DFT results

DFT (r2SCAN) run on AcPa2O6 (P-3m1) finished: volume per atom = 14.6 Å3/atom
r²SCAN+rVV10 run on C5H11Cl2O3V (P-1) finished: volume per atom = 9.8 Å3/atom; vs lab value: volume = 10.75 Å³/atom (173 K, diffraction)
r²SCAN+U run on triclinic Na2InVF6 (#1) finished: volume per atom = 15.1 Å3/atom
DFT (r2SCAN) run on LaYGa2 (P4/mmm) finished: volume per atom = 24.7 Å3/atom
r²SCAN+rVV10 run on triclinic C30H34 (#2) finished: volume per atom = 8.5 Å3/atom; vs lab value: volume = 9.24 Å³/atom (296 K, diffraction)
DFT (r2SCAN) run on LaCuAl (P21/c) finished: volume per atom = 22.0 Å3/atom
r²SCAN+rVV10 run on monoclinic TiVTe4 (#12) finished: volume per atom = 26.6 Å3/atom
DFT (r2SCAN) run on monoclinic Li3NdBi2S6 (#12) finished: volume per atom = 21.8 Å3/atom
DFT (r2SCAN) run on orthorhombic BaBe2Si2O7 (#62) finished: volume per atom = 11.2 Å3/atom; vs lab value: volume = 11.20 Å³/atom (diffraction)
DFT (r2SCAN) run on orthorhombic Ga(SH)S (#33) finished: volume per atom = 19.5 Å3/atom
r²SCAN+rVV10 run on C14H4S12 (P-1) finished: volume per atom = 15.0 Å3/atom; vs lab value: volume = 15.67 Å³/atom (292 K, diffraction)
DFT (r2SCAN) run on tetragonal Sr2AuZn4Sn3 (#115) finished: volume per atom = 23.1 Å3/atom
DFT (r2SCAN) run on orthorhombic NbNi2Pd (#59) finished: volume per atom = 13.2 Å3/atom
r²SCAN+rVV10 run on monoclinic In2AlCrTe6 (#15) finished: volume per atom = 30.6 Å3/atom
DFT (r2SCAN) run on monoclinic RaCm2F8 (#12) finished: volume per atom = 15.7 Å3/atom
DFT (r2SCAN) run on tetragonal Mg4Pd (#88) finished: volume per atom = 20.8 Å3/atom
r²SCAN+rVV10 run on rhombohedral Ba8Pd3Ag (#166) finished: volume per atom = 45.3 Å3/atom
DFT (r2SCAN) run on Tl3Bi(AsO4)2 (P-3m1) finished: volume per atom = 17.4 Å3/atom
DFT (r2SCAN) run on hexagonal AgCuO2 (#194) finished: volume per atom = 11.7 Å3/atom; vs lab value: AgCuO2 (R-3m): volume = 12.39 Å³/atom (diffraction)
DFT (r2SCAN) run on orthorhombic Pd6Ag5Sb (#71) finished: volume per atom = 16.4 Å3/atom
r²SCAN+rVV10 run on C20H28N4NiO14 (P-1) finished: volume per atom = 8.6 Å3/atom
DFT (r2SCAN) run on tetragonal RbLiZnS2 (#119) finished: volume per atom = 21.6 Å3/atom
DFT (r2SCAN) run on trigonal Nb10Ga6C (#162) finished: volume per atom = 16.1 Å3/atom
DFT (r2SCAN) run on tetragonal Sc2FeAgC (#123) finished: volume per atom = 15.7 Å3/atom